Crystal  Space group  System  Method  Remark  Result  experimental value
PdFeSi$_4$ (11-20) surface  R-3m  3.8 Å thick film  DFT (LDA)  doubtful: it includes the strain energy of another functional's geometry  specific surface energy 1.67 J m-2  -
Rb$_2$O (10-11) surface  R-3m  18.2 Å thick film  DFT-PBEsol  -  computed band gap E$_g$ 0.32 eV  -
SnNa$_4$S$_4$ (001) surface  P-42$_1$c  13.9 Å thick film  DFT-PBEsol  -  ionization potential (IP) 5.91 eV  -
alpha-Sr2VO4  I4/mmm  -  DFT (r2SCAN)  -  a-axis length 3.799 Å; unit cell dimension c 12.73 Å; crystallographic density D$_x$ 5.244 g/cm3; average distance from each atom to its closest neighbor 2.100 Å; minimum distance between any two atoms 1.900 Å  a = 3.834, c = 12.587 Å (diffraction)
In$_5$P$_3$Sb$_2$ (100) surface  Imm2  4.3 Å thick film  DFT-PBEsol  -  ionization potential (IP) 5.16 eV  -
B$_2$PN  P-4m2  O substituting for P ($\mathrm{O_{P}}$), substitution level 1/8  DFT-PBE  -  substitution energy E$_{sub}$ -2.43 eV  -
TlF3  R-3c  -  DFT-PBE  -  total (electronic + ionic) dielectric constant 9.1  -
BiNaSe$_2$ (11-20) surface  R3m  7.4 Å thick film  HSE06@PBE  -  computed minimum vertical band gap 2.159 eV  -
RuHfSr$_2$O$_6$ (100) surface  I4/m  5.7 Å thick film  DFT-PBE  -  average distance from each atom to its closest neighbor 2.042 Å; vertical distance between the film's topmost and bottommost nuclei 5.164 Å; minimum distance between any two atoms 1.816 Å  -
SiC  P-6m2  sheet, 3 layers  rev-vdW-DF2  -  ionization potential (IP) 5.06 eV  SiC (phase not stated): ionisation energy = 6.5 eV (approximate value)
Ag$_3$Sb  Pmmn  -  PBE+D3(BJ)  -  density of electronic states g(E) within roughly 0.2 eV on either side of the Fermi level 0.222 states/eV per atom  -
Sn$_2$CuAu  P-3m1  -  DFT-PBE  -  a-axis length 4.315 Å; unit cell dimension c 5.325 Å; crystallographic density D$_x$ 9.627 g/cm3; average distance from each atom to its closest neighbor 2.719 Å; minimum distance between any two atoms 2.663 Å  a = 4.26, c = 5.269 Å (single crystal, X-ray diffraction)
wurtzite ZnS (11-20) surface  P6$_3$mc  5.8 Å thick film  DFT (LDA)  -  ionization potential (IP) 6.48 eV  ZnS (phase not stated): ionisation energy = 7.5 eV
SbVTeSe3  -  sheet  DFT-PBE  doubtful  WF 5.04 eV  -
AuCoGeSi (100) surface  Pmn2$_1$  7.1 Å thick film  DFT-PBEsol  -  average distance from each atom to its closest neighbor 2.297 Å; vertical distance between the film's topmost and bottommost nuclei 6.166 Å; minimum distance between any two atoms 2.192 Å  -
In3Ga2AlN6  Cm  neutral Ga vacancy (site 2 of 2), 36-atom cell  DFT (LDA)  -  computed largest gap near E$_F$ 0.385 eV; computed ε(lowest unoccupied) − ε(highest occupied) 0.000 eV  -